NiCoMnGe (F-43m); DFT (r2SCAN); largest atomic magnetic moment: 3.64 Bohr magnetons; magnetisation μ0M: 1.44 T; absolute spin polarisation at the Fermi level: 36 %; FM stabilisation energy against the most favourable competing order: 106 meV per magnetic atom [measured: NiCoMnGe (alloy, Fm-3m): saturation moment per atom = 1.025 μB (5 K, magnetisation isotherm to 50 kOe)]